Simulation summary

formula, space group, observed, functional, volume [Å³ per atom]
BrIMn2O, "I4mm, #107", -, r2SCAN meta-GGA, 24.0
Zr-Ag-Zn compound ZrAg2Zn, "Fm-3m, #225", -, DFT (PBE), 18.1
rock-salt SrO, Fm-3m, "volume 17.19 Å³/atom (298 K, diffraction)", PBE0, 17.1
sodium gallium tin sulfide (Na2Ga2SnS6), "Fdd2, #43", -, r²SCAN+rVV10, 24.4
defect chalcopyrite In2Te4Zn, -, -, r²SCANh, 34.2
La-Y-Ir-Pt compound LaYIr3Pt, "R-3m, #166", -, r2SCAN meta-GGA, 18.6
As2Ge5Te8, "P-3m1, #164", -, r²SCAN+rVV10, 26.8
P4RuSi4, "Cc, #9", -, r2SCAN meta-GGA, 16.9
NaFeN2, I-42d, -, r2SCAN meta-GGA, 12.3
potassium calcium arsenide (KCaAs), "P-6m2, #187", -, HSEsol, 35.8
cesium titanium antimonide (CsTi4Sb12), "Im-3, #204", -, r2SCAN meta-GGA, 28.6
yttrium boride (YB12), "Fm-3m, #225", volume 8.11 Å³/atom (diffraction), r2SCAN meta-GGA, 8.1